We ran r²SCAN on bismuth oxyselenide (Bi₂O₂Se) (I4/mmm) and found that its heat of formation is -1.05 eV atom⁻¹. When Bi2O2Se (I4/mmm) is measured, the formation enthalpy is -437.7 kJ/mol (298 K, temperature dependence of measured decomposition pressure).
We ran BLYP on Ba₂BiInS₅ (Cmc2₁) and found that its heat of formation is -1.31 eV atom⁻¹.
When HfRh₃ (Pm-3m) is calculated with SCAN, the heat of formation is -0.82 eV atom⁻¹.
We ran PBE0 on antifluorite lithium selenide (Fm-3m) and found that its heat of formation is -1.40 eV atom⁻¹. When Li2Se (Fm-3m) is measured, the formation enthalpy is -442.3 kJ/mol, or -1.528 eV/atom (calorimetry).
When GdRh2 (Fd-3m) is calculated with B3LYP, the heat of formation is -0.89 eV atom⁻¹. In the lab, GdRh2 (Fd-3m) shows a formation enthalpy of -196.2 kJ/mol (powder, direct synthesis calorimetry).
We ran r2SCANh on rock-salt BaS (Fm-3m) and found that its heat of formation is -2.47 eV atom⁻¹. In experiments on it, the formation enthalpy is -460 kJ/mol, or -2.38 eV/atom (298 K).
When spinel CoCr2O4 (Fd-3m) is calculated with BEEF-vdW, the heat of formation is -1.73 eV atom⁻¹. When CoCr2O4 (Fd-3m) is measured, the formation enthalpy is -342.1 kcal/mol (298 K).
When rhombohedral bismuth selenide is calculated with vdW-DF3-opt2, the heat of formation is -0.38 eV atom⁻¹. Experimentally, it has a formation enthalpy of -33.5 kcal/mol (298 K, high-temperature calorimetry).
When rubidium chlorate (RbClO₃) (R3m) is calculated with vdW-DF2, the heat of formation is -0.77 eV atom⁻¹. In the lab, it shows a formation enthalpy of -96.3 kcal/mol, or -0.835 eV/atom (298 K).
We ran r2SCAN+D4 on lead hafnate (PbHfO₃) (Pbam) and found that its heat of formation is -2.81 eV atom⁻¹.
We ran revPBE on Sc₅Pb₃ (P6₃/mcm) and found that its heat of formation is -0.45 eV atom⁻¹. When it is measured, the formation enthalpy is -490 kJ/mol (give or take 0.03, by direct synthesis calorimetry).
When cubic zirconium tungstate (P2₁3) is calculated with r2SCAN, corrected for spin-orbit coupling, the heat of formation is -2.65 eV atom⁻¹.
When calcium metavanadate (CaV₂O₆) (C2/m) is calculated with r²SCAN, the heat of formation is -2.78 eV atom⁻¹. Measurements on CaV2O6 (C2/m) find a formation enthalpy of -2329.3 kJ/mol, or -2.6824 eV/atom (single crystal, 298 K).
We ran r2SCAN+D3 on YLF (LiYF₄) (I4₁/a) and found that its heat of formation is -4.08 eV atom⁻¹.
When Cr₃B₄ (Immm) is calculated with vdW-DF-cx, the heat of formation is -0.49 eV atom⁻¹. In experiments on it, the formation enthalpy is -281.2 kJ/mol, or -0.4163 eV/atom (orthorhombic, 298 K).
We ran r2SCAN+rVV10 on C15 HfV2 (Fd-3m) and found that its heat of formation is 0.03 eV atom⁻¹.
We ran rev-vdW-DF2 on AgSbO3 (Fd-3m) and found that its heat of formation is -1.04 eV atom⁻¹.
We ran r2SCAN+rVV10, corrected for spin-orbit coupling on BaTe₄O₉ (C2/c) and found that its heat of formation is -1.49 eV atom⁻¹.
We ran B3LYP on BiTeCl (P63mc) and found that its heat of formation is -0.63 eV atom⁻¹. Experimentally, BiTeCl (P63mc) has a formation enthalpy of -165.2 kJ/mol (298 K, from decomposition vapour pressure data).
When sodium bromate (NaBrO₃) (P2₁3) is calculated with r2SCAN+D3, the heat of formation is -0.65 eV atom⁻¹. In the lab, it shows a formation enthalpy of -334.1 kJ/mol, or -0.6925 eV/atom (298.15 K, National Bureau of Standards evaluation of thermochemical measurements).
When hexagonal hafnium diboride is calculated with revTPSS, the heat of formation is -1.12 eV atom⁻¹. When it is measured, the formation enthalpy is -80 kcal/mol (298 K).
When rock salt silver fluoride (Fm-3m) is calculated with r2SCAN0, the heat of formation is -1.25 eV atom⁻¹. Measurements on AgF (Fm-3m) find a formation enthalpy of -204.6 kJ/mol, or -1.06 eV/atom (rock salt (B1), 298.15 K).
When K₃Ta₂AsSe₁₁ (Cc) is calculated with rev-vdW-DF2, the heat of formation is -0.72 eV atom⁻¹.
When BaFe2Se3 (Pnma) is calculated with r2SCANh, the heat of formation is -1.19 eV atom⁻¹.